Computed values

compound	symmetry	expt.	theory	volume [Å³/atom]
K2LiLaBi2	P-4m2	-	r2SCAN	38.7
WTeO5	Pc	-	r2SCAN	14.4
Rb3AcF6	P21/c	-	r2SCAN	23.0
CuAlS2	P3m1	CuAlS2 (I-42d): volume = 18.57 Å³/atom (diffraction)	r2SCAN	16.4
La2ScCrO6	C2/c	-	r2SCAN	12.5
Cs2PdBr6	P63mc	-	HSEsol	33.1
Ta3GeC	Cmcm	-	PBE	14.8
NpOs2	Fd-3m	volume = 17.78 Å³/atom (diffraction)	PBE	17.8
CrH2	Pnma	-	r2SCAN	6.8
Li3Tm	Fm-3m	-	PBE	22.7
LaPdH3	P-6m2	-	r2SCAN	14.0
K4Cu2Sb3Te8	R3m	-	r2SCAN	33.1
K2FeSiO4	Pc	-	r²SCAN+U	14.6
orthorhombic perovskite CaCoO3	-	-	r2SCAN	10.5
MoFeAl4	F222	-	r2SCAN	14.4
Cs2ZnS2	Ibam	-	r2SCAN	32.3
cubic Rb2TiF6	Fm-3m	-	r²SCAN+rVV10	16.8
MnPtAs	F-43m	-	r2SCAN	17.9
SrPt2As2	I4/mmm	-	r2SCAN	20.6
Li2ZrAs2	P-3m1	-	r2SCAN	18.6
SrZnGe	P63/mmc	-	r2SCAN	24.4
RbTcF4	C2/c	-	r²SCAN+rVV10	16.6
Sr2CdZn3	Imm2	-	r2SCAN	26.6
GeH4	I41/amd	-	r²SCAN+rVV10	8.5
Mn2FeCl6	Pbcn	-	r²SCAN+U	21.8
LuBiSe3	R3m	-	r²SCAN+rVV10	27.8
Bi2PoS2	P21/c	-	r²SCAN+rVV10	29.8
TiS2	Pbcn	TiS2 (C2/m): volume = 39.12 Å³/atom (diffraction)	PBE	19.3
K2MoO4	Fd-3m	K2MoO4 (C2/m): volume = 18.21 Å³/atom (diffraction)	r2SCAN	17.4
Sr2Fe6O11	P1	-	r²SCAN+U	13.5
SrHBr	P4/nmm	volume = 21.99 Å³/atom (diffraction)	PBE	22.2
Tl2MgSe2	P-3m1	-	r²SCAN+rVV10	27.2